{"formula": "scheelite-type MoBaO₄", "sg": "I4₁/a", "xc": "DD-r²SCANH with spin-orbit coupling", "calculated band-gap energy [eV]": 7.0, "observed": "optical gap = 4.3 eV (scheelite, powder, solid-state synthesis at 900 C, crystallite size 154 nm, UV-Vis absorption)"}
{"formula": "K₂GeAs₂", "sg": "Ibam", "xc": "HSE06", "calculated band-gap energy [eV]": 1.6}
{"formula": "Cd₂P₂Se₆", "sg": "C2/m", "xc": "HSE06", "calculated band-gap energy [eV]": 2.1, "observed": "Cd2P2Se6 (R-3): band gap = 2.29 eV"}
{"formula": "double perovskite ScCa₂SbO₆", "xc": "HSE06", "calculated band-gap energy [eV]": 5.8}
{"formula": "MnHg₁₇Mg₁₈S₃₆", "sg": "C2", "xc": "r²SCANh", "calculated band-gap energy [eV]": 2.1}
{"formula": "LaMoO4", "sg": "P21/c", "xc": "DD-r²SCANH with spin-orbit coupling", "calculated band-gap energy [eV]": 1.8}
{"formula": "Al₆Na₈Si₆O₂₅", "sg": "R3", "xc": "HSE06", "calculated band-gap energy [eV]": 3.1}
{"formula": "Na2GeTeO6", "sg": "P-31c", "xc": "HSE06", "calculated band-gap energy [eV]": 5.0}
{"formula": "KSr2BiF8", "sg": "I4/mmm", "xc": "HSE06", "calculated band-gap energy [eV]": 7.1}
{"formula": "ScLuN₂", "sg": "R3̄m", "xc": "HSE06", "calculated band-gap energy [eV]": 0.8}
{"formula": "SnLa₂CaO₆", "sg": "R3̄", "xc": "G0W0 with spin-orbit coupling", "calculated band-gap energy [eV]": 6.7}
{"formula": "α-quartz-type BeF₂", "xc": "HSE06", "calculated band-gap energy [eV]": 10.9}
{"formula": "Y3BiS6", "sg": "P21/m", "xc": "HSE06", "calculated band-gap energy [eV]": 2.7}
{"formula": "HfDy₂O₅", "sg": "C2/c", "xc": "HSE06", "remark": "4f levels left out", "calculated band-gap energy [eV]": 5.0}
{"formula": "AlTc₂Zr₃", "sg": "P3̄m1", "xc": "r2SCAN", "calculated band-gap energy [eV]": 0.0}
{"formula": "SnZrF₆", "sg": "P2/c", "xc": "r²SCAN+rVV10", "calculated band-gap energy [eV]": 4.3}
{"formula": "Mg7Zn16BiAs16", "sg": "C2/m", "xc": "B3LYP", "calculated band-gap energy [eV]": 0.0}
{"formula": "TaBaK₅P₄", "sg": "Cc", "xc": "HSE06", "calculated band-gap energy [eV]": 1.9}
{"formula": "CdBiO₂Cl", "sg": "P2₁/m", "xc": "HSE06", "calculated band-gap energy [eV]": 4.2}
{"formula": "Sc₃BiO₆", "sg": "R3̄", "xc": "HSE06", "calculated band-gap energy [eV]": 3.7}
{"formula": "Na3GdBr6", "sg": "P21/c", "xc": "r²SCAN+rVV10", "calculated band-gap energy [eV]": 3.4}
{"formula": "Fe₂Sr₂O₅", "sg": "Fmmm", "xc": "HSE06", "calculated band-gap energy [eV]": 3.2, "observed": "Fe2Sr2O5 (Ima2): band gap = 2.0 eV (film, optical transmission edge)"}
{"formula": "AlCdCuS₃", "sg": "Cm", "xc": "HSE06", "calculated band-gap energy [eV]": 2.0}
{"formula": "VO₅P", "sg": "P4/nmm", "xc": "r2SCAN", "calculated band-gap energy [eV]": 1.8}